First-principles data

With DFT-r2SCAN, we obtain for Rb$_{4}$SSe [P4/mmm] (+1% (001) biaxial strain) a lattice constant a of 5.645 Å, a lattice constant c of 7.861 Å, a density of 3.003 g/cm³, a mean distance to the nearest neighbour of 3.419 Å, a shortest distance from Rb to its first shell of neighbours of 3.409 Å and a longest distance from Rb to its first shell of neighbours of 4.038 Å. Calculations on KCoO$_{2}$ [P4/nmm] (under biaxial strain of +2% in the (001) plane, other dimensions fixed) with DFT-HSE06 (remark: not the ground state) yield a net magnetic moment of 1.00 μB per atom. Calculations on TiMo2 [Fd-3m] with EAM (force field) yield a longitudinal speed of sound in a polycrystal of 5.804 km/s, a transverse speed of sound in a polycrystal of 3.038 km/s and an elastic Debye temperature of 389.1 K. Calculations on Hf$_{2}$PdSi$_{2}$ [Immm] (at 3 gigapascals) with DFT-r2SCAN yield a density of states within about 0.2 eV of the Fermi level of 0.483 states/eV per atom. Calculations on Rh$_{3}$NiAl$_{2}$ [P4/mmm] with DFT-r2SCAN yield a lattice constant a of 2.969 Å, a density of 8.987 g/cm³, a mean distance to the nearest neighbour of 2.554 Å and a mean distance from Ni to its 14 nearest neighbours of 2.724 Å. With DFT-r2SCAN, we obtain for Ge$_{3}$Si [P$\bar{4}$m2] (+1.5% uniaxial strain parallel to [001]) a volume of 22.2 Å³ per atom. With r2SCAN+rVV10, we obtain for InGa2Te2Se [Cm] (+3% biaxial strain in the (001) plane) an energy relative to the unstrained cell of 8.569 meV/atom and a mean in-plane stress, positive in tension of 1.386 GPa. Calculations on HfNb$_{3}$Ru$_{2}$ [P4/mmm] with DFT-PBEsol yield a density of states within about 0.4 eV of the Fermi level of 1.046 states/eV per atom, a highest zone-centre vibration of the computed cell of 219.9 cm⁻¹ and an energy of mixing from Hf2Ru and Nb2Ru in the P4/mmm structure of 105.4 meV/atom. With optPBE-vdW, we obtain for BeZn$_{4}$S$_{4}$Se [Imm2] a theoretical smallest direct gap of 1.991 eV. Calculations on Zr$_{3}$AuAl$_{3}$Si$_{2}$ [P$\bar{6}$2m] with DFT-PBEsol yield an elastic constant C33 of 201.7 GPa, an elastic constant C44 of 86.29 GPa, a Poisson's ratio (Hill average) of 0.329, a longitudinal speed of sound in a polycrystal of 5.629 km/s, a transverse speed of sound in a polycrystal of 2.841 km/s and an elastic Debye temperature of 368.4 K. Calculations on Li2CdSiSe2Te2 [Fmm2] with DFT-HSE06 yield a theoretical band gap of 1.80 eV. Calculations on ZrPbTeSe$_{6}$ [Cm] with DFT-r2SCAN (remark: doubtful: so small a gap may close between the k-points) yield a theoretical band gap of 0.03 eV. Calculations on Al2Rh [Pmmm] (on the lattice of Al2Cu) with DFT-HSE06 (remark: doubtful: it relaxed to a cell whose proportions differ from the given one's by over 8%) yield a density of states within about 0.2 eV of the Fermi level of 0.245 states/eV per atom. Calculations on TiAuAl [I4mm] with DFT-PBEsol yield a resistivity at 300 K of 18.3 μΩ cm. With DFT-HSE06, we obtain for IrPdCuGa [F-43m] (-1% biaxial strain in the (001) plane) a density of states within about 0.2 eV of the Fermi level of 0.245 states/eV per atom, a mean Fermi velocity of 7.757 10⁵ m/s, an energy relative to the unstrained cell of 1.741 meV/atom and a mean in-plane stress, positive in tension of -2.104 GPa. Calculations on LaPdMnGe$_{2}$ [I$\bar{4}$m2] (at 10 gigapascals) with DFT-HSE06 yield a density of states within about 0.2 eV of the Fermi level of 0.224 states/eV per atom, a spin polarisation near the Fermi level of 17.33 % and a largest spin moment on one atom of 4.161 μB. Calculations on CdMg3TeSSe2 [Amm2] with DFT (LDA) (remark: doubtful: it includes the strain energy of another functional's geometry) yield a formation energy of -1.02 eV per atom. With DFT-HSE06, we obtain for Y$_{2}$AsBi [P4/nmm] a lowest optical phonon at the zone centre (negative if imaginary) of -46.60 cm⁻¹. With PET-OMat-S (machine-learned potential), we obtain for Ti$_{4}$IrAu [P4/mmm] a shear modulus (Hill average) of 60.45 GPa, a Young's modulus (Hill average) of 159.2 GPa, an elastic constant C11 of 224.9 GPa, an elastic constant C12 of 97.51 GPa, an elastic constant C13 of 128.4 GPa and an elastic constant C33 of 158.3 GPa. With LAK, we obtain for scandium monotelluride (ScTe) [P$\bar{6}$m2] a volume of 26.4 Å³ per atom. In the lab, ScTe (P63/mmc) shows a volume of 24.71 Å³/atom (293 K, diffraction). Calculations on RbCsAg$_{3}$AuP$_{2}$ [Cm] with N12 (remark: doubtful: it includes the strain energy of another functional's geometry) yield a formation energy of -0.16 eV per atom. With DFT-PBEsol, we obtain for LaCuAl$_{2}$Ga [I4mm] (+3% (001) biaxial strain) a density of states within about 0.2 eV of the Fermi level of 0.312 states/eV per atom, an energy relative to the unstrained cell of 13.12 meV/atom and a mean in-plane stress, positive in tension of 3.684 GPa. Calculations on CaZn$_{3}$SeTe$_{3}$ [R3m] (at 2 gigapascals) with DFT-r2SCAN yield a change in volume of -4.050 %. With DFT (LDA), we obtain for Au$_{3}$Ag$_{2}$ [C2/m] (at 8 gigapascals) a theoretical band gap of 0.00 eV. With MACE-MPA-0 (machine-learned potential), we obtain for ZnIn$_{2}$SnO$_{6}$ [R3] (remark: without LO-TO splitting) a highest zone-center phonon frequency of 595 cm⁻¹. Calculations on BaYB2O6 [R-3] with SevenNet-0 (machine-learned potential) (remark: without LO-TO splitting) yield a highest zone-center phonon frequency of 1074 cm⁻¹. Calculations on zircon lutetium orthovanadate with DFT-r2SCAN yield a volume of 12.7 Å³ per atom. As measured, LuVO4 (I41/amd) has a volume of 12.80 Å³/atom (298 K, diffraction). With rev-vdW-DF2, we obtain for Pd$_{5}$Zn [C2/m] a density of states within about 0.4 eV of the Fermi level of 1.146 states/eV per atom. With MACE-MPA-0 (machine-learned potential), we obtain for LaHf$_{2}$Al$_{4}$ [I4/mmm] a bulk modulus of 84 GPa. Calculations on Sr2GeO4 [Fddd] with r2SCAN+D3(BJ)-ATM yield a static dielectric constant of 8.3. Calculations on Mg$_{3}$Hf$_{4}$Zr$_{2}$ [P$\bar{1}$] (at 4 gigapascals) with DFT-PBEsol yield a theoretical band gap of 0.00 eV. With DFT-PBEsol, we obtain for FeB-type HfSi [Pnma] (+1.5% biaxial strain in the (100) plane, other dimensions held) a lowest optical phonon at the zone centre (negative if imaginary) of 103.9 cm⁻¹.